Computed values

As measured, undoped Zn3Ta2O8 (C2/c) has a band gap of 4.5 eV (powder, UV-Vis diffuse reflectance). Pd substituting for Ta in Zn3Ta2O8 (C2/c) (1 in 4) was studied in HSE06 hybrid DFT (remark: doubtful), where its calculated widest band gap in the vicinity of the Fermi level equals 1.736 eV.
Within vdW-DF, the calcium tin oxide Ca6Sn2O (Fm-3m) is found to have a calculated widest band gap in the vicinity of the Fermi level of 0.279 eV and a calculated ε(lowest unoccupied) − ε(highest occupied) of 0.279 eV.
Within HSE06 hybrid DFT, ordered Mg0.2Cd0.8S0.4Se0.6 (Cm) is found to have a calculated widest band gap in the vicinity of the Fermi level of 1.812 eV and a calculated ε(lowest unoccupied) − ε(highest occupied) of 1.812 eV.
Within DD-RSH-CAM, ordered Mg0.4Zn0.6Se0.6Te0.4 (Cm) is found to have a calculated widest band gap in the vicinity of the Fermi level of 2.763 eV and a calculated ε(lowest unoccupied) − ε(highest occupied) of 2.763 eV.
Within HSE06 hybrid DFT, a neutral Ta-on-Te antisite in K3TaSeTe3 (R3m) (32-atom cell) is found to have a calculated widest band gap in the vicinity of the Fermi level of 1.050 eV, a calculated ε(lowest unoccupied) − ε(highest occupied) of 1.050 eV, a total magnetic moment per cell of 3 μB and a maximum site-projected spin moment of 1.246 μB.
Within HSE06 hybrid DFT, Mg6PSe5 (Cm) (two dopants in close proximity) is found to have a calculated widest band gap in the vicinity of the Fermi level of 2.436 eV and a calculated ε(lowest unoccupied) − ε(highest occupied) of 2.436 eV.
Experimentally, undoped GaSe (R3m) has a band gap of 2.0 eV. Within HSE06+D3(BJ), a substitutional Si impurity at the Se site (site 2 of 2) in 3R-GaSe (site fraction 1/14) (remark: doubtful) is found to have a calculated widest band gap in the vicinity of the Fermi level of 0.625 eV.
When ZnO (P63mc) is measured, the band gap is 3.37 eV (wurtzite). the zinc oxide ZnO was studied in HSEsol, where its calculated widest band gap in the vicinity of the Fermi level equals 2.424 eV and its calculated ε(lowest unoccupied) − ε(highest occupied) equals 2.424 eV.
Within r2SCANh, Ba2Zr3O8 (C2/m) is found to have a calculated widest band gap in the vicinity of the Fermi level of 5.288 eV and a calculated ε(lowest unoccupied) − ε(highest occupied) of 5.288 eV.
Te substituting for Br in Tl2PdCl3Br (Amm2) (1 in 4) was studied in r2SCANh, where its calculated widest band gap in the vicinity of the Fermi level equals 0.841 eV, its calculated ε(lowest unoccupied) − ε(highest occupied) equals 0.841 eV, its total magnetic moment per cell equals 1 μB and its maximum site-projected spin moment equals 0.390 μB.
the cadmium mercury telluride Cd4Hg3Te7 (C2) was studied in r2SCAN0, where its calculated widest band gap in the vicinity of the Fermi level equals 1.505 eV and its calculated ε(lowest unoccupied) − ε(highest occupied) equals 1.505 eV.
Within HSE06 hybrid DFT, a substitutional In impurity at the Pb site in lead titanium oxide PbTi3O7 (P2_1/m) (site fraction 1/4) (remark: doubtful: a hybrid seldom loses a moment, so this one has probably kept a false state from its start) is found to have a calculated widest band gap in the vicinity of the Fermi level of 2.829 eV, a calculated ε(lowest unoccupied) − ε(highest occupied) of 0.000 eV, a total magnetic moment per cell of 0.001 μB and a maximum site-projected spin moment of 0.199 μB.
Within HSE06 hybrid DFT, Ir substituting for Pt in Ti2Pt2InBi (Fdd2) (1 in 8) is found to have a calculated widest band gap in the vicinity of the Fermi level of 1.023 eV and a calculated ε(lowest unoccupied) − ε(highest occupied) of 0.000 eV.
Cd substituting for In in InAl4P2As3 (I-4m2) (1 in 5) was studied in DFT-LDA, where its calculated widest band gap in the vicinity of the Fermi level equals 1.117 eV and its calculated ε(lowest unoccupied) − ε(highest occupied) equals 0.000 eV.
A neutral O vacancy (2-fold site) in SrBi2Al2O7 (R32) (48-atom cell) was studied in HSE06 hybrid DFT, where its calculated widest band gap in the vicinity of the Fermi level equals 2.580 eV and its calculated ε(lowest unoccupied) − ε(highest occupied) equals 2.580 eV.
Experimentally, SrSnO3 (Pnma) has a band gap of 3.93 eV. SrSnO3 (Imma) was studied in HSE06 hybrid DFT, where its calculated widest band gap in the vicinity of the Fermi level equals 3.486 eV and its calculated ε(lowest unoccupied) − ε(highest occupied) equals 3.486 eV.